Simulation summary

polar orthorhombic zirconium oxide
functional: G0W0 with spin-orbit coupling
computed band gap: 5.8 eV
measured: ZrO2 (P21/c): band gap 5.5 eV

ZnWN2 in P63/mmc, hexagonal, temperature: 300
functional: Boltzmann equation in PET-MAD, on a structure that the potential relaxed and DFT didn't
wave-like tunneling fraction of κ_L at room temperature from the Boltzmann transport equation with a machine learning potential: 0.41 %
4ph share of the total scattering rate of heat-carrying phonons at room temperature (phonon BTE with an ML potential): 6.0 %
mean free path above which phonons carry half of the heat at room temperature (Boltzmann transport, machine-learned potential): 119.1 nm
κ_L along a at room temperature (MLIP, BTE): 71.38 W/(m K)
b-axis lattice thermal conductivity at room temperature (machine-learned interatomic potential, phonon BTE): 71.38 W/(m K)
c-axis κ_lat at room temperature from Boltzmann transport with a machine-learned force field: 45.21 W/(m K)

altaite (lead(II) telluride)
functional: AMSET without the carriers' screening of phonons (r²SCAN's bands fitted to HSE06's, with spin-orbit coupling)
AMSET-calculated electron mobility μ_e at 600 K: 414 cm2/V·s
AMSET-predicted Seebeck coefficient α at 600 K for 10¹⁹ cm⁻³ electron doping: -165 μV K⁻¹
electron drift mobility along the second-best axis at T = 600 K from AMSET: 414 cm2/V·s
polar optical phonon scattering rate of electrons in the pure crystal at 600 K: 60.3 per ps
Fröhlich scattering fraction for electrons in the impurity-free crystal at 600 K: 94 %
electrical conductivity at an electron concentration of 10¹⁹ cm⁻³ and 600 K (AMSET): 550 S/cm

KAsS2 in C2/c, temperature: 300
functional: Boltzmann equation in PET-MAD, on a structure that the potential relaxed and DFT didn't
mean relative phonon linewidth at room temperature (BTE, machine-learning potential): 9.01 %

LaRu2As2 in I4/mmm, tetragonal
functional: r²SCAN
logarithmic average phonon frequency ω_log in r2SCAN: 5.4 meV
clean-limit London penetration depth (r2SCAN): 73 nm
coherence length ξ of the defect-free superconductor calculated with the r2SCAN functional: 40 nm
superconducting gap variation over the Fermi surface (r2SCAN): 80 %
λ⟨ω²⟩ (r2SCAN): 146 meV²

PbSn3O8(010) surface in Immm, orthorhombic
functional: r²SCAN+rVV10
E_surf: 1.4 J/m2

GeBrCl2 in C2/c, monoclinic
functional: r²SCAN+rVV10
formation energy per atom: -0.7 eV per atom

IrGeP in Pmn21, orthorhombic
functional: HSE
computed E_g (direct): 1.09 eV
mass per unit volume: 10.44 g/cm^3
decomposition energy ΔE_d (compound minus competing phases): 10 meV/atom

Zn2TaN3 in Cmc21, orthorhombic, temperature: 300
functional: Boltzmann equation in PET-MAD, on a structure that the potential relaxed and DFT didn't
wave-like tunneling fraction of κ_L at room temperature from the Boltzmann transport equation with a machine learning potential: 0.68 %
4ph share of the total scattering rate of heat-carrying phonons at room temperature (phonon BTE with an ML potential): 6.7 %
mean free path above which phonons carry half of the heat at room temperature (Boltzmann transport, machine-learned potential): 138.2 nm
κ_L along a at room temperature (MLIP, BTE): 25.06 W/(m K)
b-axis lattice thermal conductivity at room temperature (machine-learned interatomic potential, phonon BTE): 28.03 W/(m K)
c-axis κ_lat at room temperature from Boltzmann transport with a machine-learned force field: 30.18 W/(m K)

palladinite (palladium monoxide), (101) surface
functional: r²SCAN
work function Φ: 5.2 eV

BiBeSiBO6 in Pca21, orthorhombic
functional: r²SCAN
net magnetic moment μ: 0.0 μ_B/atom

CoCuSi in Pnma, orthorhombic, without spin polarization
functional: r²SCAN
mean atomic volume: 11 A^3/atom